Calculated properties

| formula | symmetry | case | functional | remark | result | expt. |
|---|---|---|---|---|---|---|
| CuAl2-type Ta2Ni | I4/mcm | -3% biaxial strain in the (001) plane | HSE06 | without LO-TO splitting | top zone-centre optical mode 339 cm^-1 | - |
| CuAl2-type AgIn$_2$ | - | - | HISS | - | atomic volume 22 Å3/atom | volume = 22.17 Å³/atom (diffraction) |
| AsGeLa$_2$Pd$_2$ | P$\bar{6}$m2 | - | r2SCAN | - | ρ × λ parallel to the c axis 50.97 10⁻¹⁶ Ω m² | - |
| HfNF | R-3m | - | r2SCAN | - | atomic volume 12 Å3/atom | - |
| CaCs$_2$F$_2$H$_2$ | I4/mmm | - | BEEF-vdW | - | effective mass of electrons 0.66 m0 | - |
| As$_7$NSn$_4$ | R3 | - | PBEsol | doubtful: the cell is unstable against strain in DFT | elastic stiffness constant C$_{11}$ 78.86 GPa; elastic stiffness constant C$_{12}$ 58.80 GPa; elastic stiffness constant C$_{13}$ 42.05 GPa; elastic stiffness constant C$_{33}$ 99.06 GPa; elastic stiffness constant C$_{44}$ -0.28 GPa | - |
| MoNi$_2$ | Fd$\bar{3}$m | - | EAM (force field) | without LO-TO splitting | top zone-centre optical mode 410 cm^-1 | - |
| Al$_3$In$_3$NP$_5$ | P3m1 | - | r2SCAN | - | formation energy from the elements -0.4 eV per atom | - |